Simulation summary

According to r2SCAN, the (001) surface plane of CuAg2Co2 (C2/m) (t_film = 11.0 Å) has a vacuum work function of 4.19 eV.

According to r2SCAN, TiZr2GeO8 (C222) has a lattice parameter along the a axis of 5.459 angstrom, a lattice parameter b of 10.16 angstrom and a unit-cell edge length c of 5.460 angstrom.

At the PBEsol level, the (101) surface of TiNb2Si2 (P4/mbm) (9.2 Å film) shows a surface energy γ of 2.89 J/m².

At the PBEsol level, the (100) surface plane of ordered Mg0.25Cd0.25Zn0.5O (I-4m2) (t_film = 6.6 Å) shows a surface energy γ of 0.66 J/m².

At the HSE06 level, a nanosheet of CrAg2Br6 (R-3) (1L) shows a calculated energy gap of 0.00 eV.

At the r2SCAN level, an arsenic-on-cobalt substitution (next to 3 B) in Co23B6 (Fm-3m) (on 1 of 23 sublattice sites) shows an electronic density of states near the Fermi level (within about 0.4 eV) of 0.840 states/eV per atom, an electron spin polarization in an energy window around E_F of -62.86 %, a total spin moment per cell of 33.73 μ_B and a max. atomic spin moment m_s of 2.297 μ_B.

At the HSE06 level, In2Ir (I4/mcm) shows a calculated energy gap of 0.00 eV.

According to PBEsol, a nickel-on-platinum substitution (next to 1 Al, 2 Ge, 4 Pt and 4 Sc) in AlPt4Sc2Ge (Amm2) (on 1 of 12 sublattice sites) has an electronic density of states near the Fermi level (within about 0.4 eV) of 0.332 states/eV per atom.

At the LDA level, TeSeO4 (C2221) (remark: doubtful: it includes the strain energy of another functional's geometry) shows a ΔE_mix vs. P41212 TeO2 and P41212 SeO2 of 7.181 meV/atom.

At the HSE06 level, VTi2Si2Ge (Cmmm) shows an atomic volume of 14.3 Å³/atom.

In experiments on bulk Ni2YbGe2 (I4/mmm), the band gap is 0 eV (a metal, no gap). According to HSE06, the (100) surface plane of Ni2YbGe2 (I4/mmm) (t_film = 6.0 Å) has a calculated energy gap of 0.00 eV.

According to PET-OMAD-S (machine-learned potential), a lead-on-gallium substitution (2-fold site) in Ga9Ni2Sr (P6/mmm) (on 1 of 18 sublattice sites) (remark: doubtful: the cell's symmetry or starting geometry may have kept it from a lower structure) has a substitution energy E_sub of 1.60 eV.

According to HISS, the (110) surface plane of RhSrKH6 (F-43m) (t_film = 10.8 Å) has an ionization potential (IP) of 6.32 eV.

At the LDA level, CoMn3 (I4/mmm) shows a magnetic moment per atom of 0.00 μB per atom.

According to r2SCAN, the (110) surface of Y2CuGa (Fm-3m) (9.9 Å film) (remark: doubtful) has an electronic density of states near the Fermi level (within about 0.2 eV) of 0.673 states/eV per atom.

At the vdW-DF3-opt1 level, TaZr2S5Te (Cm) shows an electronic density of states near the Fermi level (within about 0.4 eV) of 0.404 states/eV per atom.

At the PET-MAD-S 1.6 (machine-learned potential) level, the (001) surface plane of InTa4 (I4/m) (t_film = 3.5 Å) shows a surface energy γ of 2.39 J/m².

According to r2SCAN+SOC, As substituting for Ge (4-fold site) in SrAu2Ge2 (Cmme) (1 in 12) has an electronic density of states near the Fermi level (within about 0.4 eV) of 0.373 states/eV per atom.

According to r2SCAN+rVV10, a vanadium-on-zirconium substitution in Cu4NiZr (F-43m) (x_V = 12.5%) has an electronic density of states near the Fermi level (within about 0.4 eV) of 0.483 states/eV per atom.

As measured, SnZnCu2Se4 (I-42m) has a = 5.681, c = 11.34 Å (stannite, 300 K). According to r2SCAN, stannite SnZnCu2Se4 has a lattice parameter along the a axis of 5.694 angstrom and a unit-cell edge length c of 11.40 angstrom.

According to r2SCAN, a tin-on-indium substitution (next to 1 As and 3 Sb) in ordered In0.5Al0.5As0.5Sb0.5 (P3m1) (on 1 of 8 sublattice sites) (remark: doubtful) has a substitution energy E_sub of 1.01 eV.

According to PBEsol+DMFT, the (110) surface of ZrPdAg (I4mm) (4.9 Å film) has a largest long-lived d-shell local moment in the paramagnetic state of 0.000 μ_B, a maximum short-time (τ = 0) d-shell moment of 0.778 μ_B and a quasiparticle mass renormalization of 1.004.

At the HSE12s+SOC level, the (100) surface plane of Ag3Pt (I4/mmm) (t_film = 4.0 Å) (remark: doubtful: it includes the strain energy of another functional's geometry) shows a surface energy γ of 1.03 J/m².

According to SOGGA, the (010) surface plane of Ni3W4 (Cm) (t_film = 4.0 Å) (remark: doubtful: the cell's symmetry or starting geometry may have kept it from a lower structure) has an electronic density of states near the Fermi level (within about 0.2 eV) of 1.323 states/eV per atom.